First-principles data

PBEsol gives Pd<sub>3</sub>Tl<sub>2</sub>SeS (R3m) a bulk elastic modulus of 69 GPa. EAM (force field) gives Co<sub>2</sub>Pt<sub>3</sub>Ni<sub>4</sub> (C2/m) a bulk elastic modulus of 203 GPa. PBEsol gives YPd<sub>3</sub>Au<sub>4</sub> (Immm) a bulk elastic modulus of 159 GPa. MACE-MPA-0 (machine-learned potential) gives Ru2Co11NiZn2 (I4/mmm) a bulk elastic modulus of 181 GPa. MACE-MPA-0 (machine-learned potential) predicts that CoAg4Cu3 (P3m1) has a bulk elastic modulus of 106 GPa. PBEsol predicts that Ag<sub>2</sub>ZnIn<sub>2</sub>S<sub>5</sub> (Cm) has a bulk elastic modulus of 65 GPa. MACE-MPA-0 (machine-learned potential) gives Ba<sub>2</sub>Pb<sub>2</sub>Ta<sub>3</sub>NbO<sub>12</sub> (I4mm) a bulk elastic modulus of 167 GPa. SevenNet-0+D3(BJ) (machine-learned potential) gives ZnBi<sub>2</sub>F<sub>12</sub> (P-1) a bulk elastic modulus of 19 GPa. r2SCAN predicts that Mg<sub>2</sub>YSc<sub>3</sub>Pd<sub>6</sub> (I4mm) has a bulk elastic modulus of 107 GPa. PET-OMat-S (machine-learned potential) gives CaPdGa<sub>2</sub>Si (C2) a bulk elastic modulus of 74 GPa. PET-OMat-S (machine-learned potential) predicts that GdCuGe (P6<sub>3</sub>/mmc) has a bulk elastic modulus of 81 GPa. PBEsol predicts that TaTiFe (Imma) has a bulk elastic modulus of 201 GPa. MACE-MPA-0 (machine-learned potential) predicts that La<sub>3</sub>Al<sub>5</sub>SnO<sub>14</sub> (P321) has a bulk elastic modulus of 130 GPa. vdW-DF predicts that Mg<sub>2</sub>Si (Fm-3m) has a bulk elastic modulus of 53 GPa. Experiment gives it a bulk modulus of 55 GPa. PBEsol predicts that ScSbTe<sub>3</sub> (Pnma) has a bulk elastic modulus of 32 GPa. PBEsol gives AgCd<sub>2</sub>TlS<sub>4</sub> (I-42m) a bulk elastic modulus of 60 GPa.